DFT-LDA predicts that monoclinic MgN4Si2Zn [P21] (under uniaxial strain of -4.5% in the [001] direction) has a computed band gap of 3.8 eV.

GW (G0W0@PBE) predicts that Li5SbO5 [C2/m] has a computed band gap of 5.4 eV.

DFT (r2SCAN) gives ZrWO5 [Pm] a computed band gap of 1.1 eV.

r2SCAN+rVV10 gives monoclinic ordered Sc0.5In0.5N [C2/m] ((001) biaxial strain, ε = +1.6%) a computed band gap of 1.4 eV.

DFT (PBE) gives BaSrTiSnO6 [F-43m] (-3% biaxial strain in the (001) plane) a computed band gap of 3.3 eV.

r2SCAN+D3(BJ) predicts that orthorhombic H2O4S [P212121] has a computed band gap of 7.1 eV.

DFT (PBEsol) predicts that rhombohedral AlInO3 [R-3c] has a computed band gap of 2.1 eV.

DFT (r2SCAN) predicts that cubic CHf4N3 [Pm-3m] ((001) biaxial strain, ε = +0.5%) has a computed band gap of 0.0 eV.

DFT (PBE) gives AuNiPdSn [P3m1] (-1.2% biaxial strain in the (11-20) plane) a computed band gap of 0.0 eV.

HSE06@PBE predicts that a sheet of Bi2Te3 has a computed band gap of 1.5 eV.

RPBE gives orthorhombic O2Ti [Pbcn] (lattice fixed to that of SnO2) a computed band gap of 2.2 eV. Measurements on O2Ti (Pbcn) find a band gap of 3.18 eV (powder, nanostructure, valence-loss EELS and UV-VIS diffuse reflectance).

DFT (r2SCAN) predicts that hexagonal BLaPt3 [P6/mmm] ((0001) biaxial strain, ε = -1.6%) has a computed band gap of 0.0 eV.